compound; space group; system; lab value; functional; remark; result
ordered Sc3Al0.5Ga0.5N; Fm-3m; -; -; PET-OMat-S (machine-learned potential); -; lowest optical phonon at the zone centre (negative if imaginary) 110.5 cm⁻¹
CdGeBr4; C2/m; -; -; vdW-DF2; -; volume 32.6 Å³/atom
zirconium digermanide (ZrGe2); Fddd; -; -; HSE06; without LO-TO splitting; highest zone-center phonon frequency 264 cm-1
CaCl4; P-1; -; -; PBEsol; -; formation energy -1.50 eV/atom
InAl2PAs2; I-4m2; at a pressure of 3 GPa; -; PET-OMat-S (machine-learned potential); -; "mean lattice thermal conductivity at 300 K 15.86 W/(m K); lattice thermal conductivity across the c axis at 300 K 18.57 W/(m K); mean lattice thermal conductivity at 300 K with a single isotope of each element 15.88 W/(m K)"
Zn4Mg2Se4TeS; Cm; -; -; r2SCAN; -; mean electron effective mass 0.16 m_e
Ga2GeTe; I-42d; -; -; HISS+SOC; -; theoretical band gap 1.15 eV
ordered In0.2Ga0.2Al0.6P; Imm2; (001) plane strained biaxially by +0.5%; -; PBEsol; without LO-TO splitting; highest zone-center phonon frequency 455 cm-1
ordered InTe0.25Se0.5S0.25; Cm; (100) plane strained biaxially by -4.5%; -; HSE06+D3(BJ); -; volume 27.2 Å³/atom
KZnP; P6_3/mmc; in the unit cell of RbZnP; -; PBEsol; without LO-TO splitting; highest zone-center phonon frequency 316 cm-1
LaYRu2Ge2Si4; Amm2; -; -; GAM; -; volume 17.3 Å³/atom
cadmium thioindate (CdIn2S4); I-42m; -; CdIn2S4 (Fd-3m): volume = 22.48 Å³/atom (diffraction); PET-OMAD-S+D3(BJ) (machine-learned potential); -; volume 23.7 Å³/atom